{"compound": "NpAs2", "space_group": "Cmce", "method": "DFT-LDA", "magnetic moment [μB/atom]": 1.18}
{"compound": "barium platinum nickel oxide (Ba2PtNiO6)", "space_group": "Fm-3m, no. 225", "method": "sX-LDA", "magnetic moment [μB/atom]": 0.40}
{"compound": "VSn4Te10", "space_group": "P-3m1", "method": "DFT-LDA", "magnetic moment [μB/atom]": 0.12}
{"compound": "EuNiGa6 intermetallic", "space_group": "P4/mmm, no. 123", "method": "LDA (VWN)", "magnetic moment [μB/atom]": 0.85}
{"compound": "zinc nickel nitride (ZnNiN)", "space_group": "P4/mmm, no. 123", "system": "constrained to the MgNiN lattice", "method": "r2SCAN meta-GGA", "magnetic moment [μB/atom]": 0.27}
{"compound": "molybdenum platinum sulfide (MoPt2S6)", "space_group": "C2/m, no. 12", "system": "constrained to the MoPt2Se6 lattice", "method": "r2SCAN+rVV10", "magnetic moment [μB/atom]": 0.22}
{"compound": "MnSTe", "space_group": "P-6m2, no. 187", "method": "DFT (PBEsol)", "remark": "not the ground state", "magnetic moment [μB/atom]": 1.00}
{"compound": "ScPtCo2", "space_group": "P4/mmm", "system": "spins parallel", "method": "DFT (PBEsol)", "magnetic moment [μB/atom]": 0.65}
{"compound": "U2N2Se", "space_group": "P-3m1, no. 164", "method": "PBEsol+SOC", "remark": "doubtful", "magnetic moment [μB/atom]": 0.40}
{"compound": "Sc2ZrCo3 intermetallic", "space_group": "P4/mmm, no. 123", "method": "r2SCAN meta-GGA", "remark": "doubtful", "magnetic moment [μB/atom]": 0.24}
{"compound": "UFe4C4", "space_group": "I4/m", "method": "LDA+SOC", "magnetic moment [μB/atom]": 0.02}
{"compound": "NdPd2Sn2 intermetallic", "space_group": "I4/mmm, no. 139", "system": "under uniaxial strain of -3% in the [100] direction", "method": "HSE06 hybrid DFT", "magnetic moment [μB/atom]": 0.63}
{"compound": "CoPtNi5 intermetallic", "space_group": "R3m, no. 160", "method": "DFT (PBEsol)", "magnetic moment [μB/atom]": 0.73}
{"compound": "VBSbO", "space_group": "P4/nmm, no. 129", "method": "DFT (PBEsol)", "magnetic moment [μB/atom]": 0.63}
{"compound": "iron gallium iodide (FeGaI6)", "space_group": "Cm, no. 8", "method": "rev-vdW-DF2", "magnetic moment [μB/atom]": 0.62}
{"compound": "hafnium vanadium telluride (HfV2Te4)", "space_group": "Cm, no. 8", "method": "MVS", "magnetic moment [μB/atom]": 0.00}
{"compound": "GdYP2", "space_group": "R-3m", "system": "-2.4% biaxial strain in the (0001) plane", "method": "DFT (PBEsol)", "magnetic moment [μB/atom]": 1.74}
{"compound": "KH3Cu2S2O10", "space_group": "C2/m", "method": "HSE06 hybrid DFT", "magnetic moment [μB/atom]": 0.11}
{"compound": "samarium iridium boride (SmIr3B)", "space_group": "Pm-3m, no. 221", "system": "(001) biaxial strain, ε = -0.75%", "method": "r2SCAN meta-GGA", "magnetic moment [μB/atom]": 0.99}
{"compound": "NiRh7Pd2 intermetallic", "space_group": "C2, no. 5", "method": "DFT (PBEsol)", "magnetic moment [μB/atom]": 0.05}
{"compound": "L10 CoPt", "space_group": "P4/mmm", "method": "OFR2", "magnetic moment [μB/atom]": 1.13, "observed": "net moment = 1.2 μB/atom"}
{"compound": "Fe2Pd3Ni", "space_group": "C2/m", "method": "r2SCAN meta-GGA", "magnetic moment [μB/atom]": 1.38}
{"compound": "Co5Pd2Ni5 intermetallic", "space_group": "C2/m, no. 12", "system": "(010) biaxial strain, ε_∥ = -3%, ε_⊥ = 0", "method": "r2SCAN meta-GGA", "magnetic moment [μB/atom]": 1.12}
{"compound": "RuF2Cl2", "space_group": "Cmmm, no. 65", "method": "DFT (PBEsol)", "remark": "not the ground state", "magnetic moment [μB/atom]": 0.40}